Calculated properties

Formula & Symmetry & Case & Method & Result & expt. \\
\hline
HgIn2Se2 & P-6m2 & - & DFT-HSE06 & theoretical minimum vertical gap between the valence and conduction bands 1.28 eV & - \\
KAg$_2$SbS$_4$ & I$\bar{4}$2m & - & r2SCAN, of the electrons alone & refractive index (RI) 2.432; optical birefringence 0.214 & - \\
Ti$_2$Ga$_3$ & P4/m & - & r2SCAN+rVV10 & theoretical energy band gap 0.00 eV & - \\
Lu2PI2 & P-3m1 & - & r2SCAN+rVV10 & magnetic moment per atom 0.00 μ_B/atom & - \\
Hf$_2$NbHS$_6$ & P6$_3$/mmc & - & r2SCAN+D4 & CBM effective mass 0.59 mₑ & - \\
AgCd$_2$NbF$_6$ & R$\bar{3}$ & treated as non-magnetic & vdW-DF3-opt2 & atomic volume 15.6 A^3/atom & - \\
CaNb$_2$B$_6$ & P6/mmm & - & DFT-r2SCAN & density 5.35 g/cm3; signed distance to the hull of all other phases (positive above) -8 meV atom⁻¹; E$_{coh}$ 6.45 eV atom⁻¹; density of states at the Fermi energy 0.30 per eV per atom & - \\
HfSi (hafnium monosilicide) & Cmcm & - & DFT-r2SCAN & formation enthalpy -0.85 eV atom⁻¹ & HfSi (Pnma): formation enthalpy -34 kcal/mol (298 K, listed as formation energy) \\
SrAu4Zn & Cmmm & - & r2SCAN+rVV10 & total solar absorptance of a smooth, flat surface 25 %; LSPR quality factor −ε′/ε″ (λ = 633 nm) 1.73; reflectance R at λ = 633 nm 78 %; light transmittance τ$_v$ of a layer of thickness 10 nm under daylight illumination 48 %; polarised reflectance contrast ΔR at 633 nm 22 points & - \\
spinel zinc iron oxide & Fd$\bar{3}$m & - & r2SCAN+U & density 5.31 g/cm3; signed distance to the hull of all other phases (positive above) 0 meV atom⁻¹ & density 5.21 g/cm³ (franklinite) \\
NaBa$_2$ReO$_6$ & Fm$\bar{3}$m & - & DFT-r2SCAN & atomic volume 14.3 A^3/atom & volume 14.18 Å³/atom (diffraction) \\
Tl$_2$CO$_3$ (dithallium carbonate) & C2/m & - & DFT-HSE06 & formation enthalpy -1.15 eV atom⁻¹ & Tl2CO3 (monoclinic, C2/m): formation enthalpy -699 kJ/mol (298 K) \\
KCaPt$_2$P$_2$ & Imm2 & - & DFT-r2SCAN & formation enthalpy -0.86 eV atom⁻¹ & - \\
Lu$_2$IrPd & Fm$\bar{3}$m & - & phonons alone in PBEsol, at 300 K & electron mean free path λ (300 K) 19.9 nm & - \\
PbMgF$_4$ & Cmc2$_1$ & - & r2SCAN+rVV10 & density 6.41 g/cm3; signed distance to the hull of all other phases (positive above) 16 meV atom⁻¹; E$_{coh}$ 4.63 eV atom⁻¹ & - \\
LaSiP$_3$ & P2$_1$/c & - & Boltzmann equation in r2SCAN & direction-averaged lattice contribution to the thermal conductivity at 300 K from Boltzmann transport theory at the r2SCAN level 4.16 W/(m·K) & - \\
BaBeAlI$_7$ & P1 & - & r2SCAN+rVV10 & formation enthalpy -1.09 eV atom⁻¹ & - \\
Li$_3$Mg$_4$TaO$_8$ & Cm & - & DFT-r2SCAN & electronic dielectric permittivity ε$_{el}$ (r2SCAN meta-GGA) 3.46 & - \\
Pt$_2$O$_3$F$_2$ & C2/m & - & DFT-r2SCAN & theoretical energy band gap 0.10 eV & - \\
SrGaSnH & P3m1 & - & DFT-HSE06 & theoretical minimum vertical gap between the valence and conduction bands 1.17 eV; density 5.20 g/cm3; signed distance to the hull of all other phases (positive above) -14 meV atom⁻¹ & - \\
argutite (germanium(IV) oxide) & - & - & DD-r2SCANH with spin-orbit coupling & theoretical energy band gap 4.98 eV & band gap 4.68 eV (rutile, 10 K, optical absorption) \\
CsCuThSe3 & Cmcm & - & r2SCAN+rVV10 & magnetic moment per atom 0.00 μ_B/atom & - \\
BaIr$_2$In$_6$Ga$_3$ & P6/mmm & - & DFT-r2SCAN & density 8.79 g/cm3; signed distance to the hull of all other phases (positive above) -49 meV atom⁻¹; E$_{coh}$ 3.77 eV atom⁻¹; density of states at the Fermi energy 0.17 per eV per atom & - \\
NaCa$_4$(BO$_3$)$_3$ & Ama2 & - & DFT-r2SCAN & atomic volume 11.4 A^3/atom & volume 11.50 Å³/atom (295 K, diffraction) \\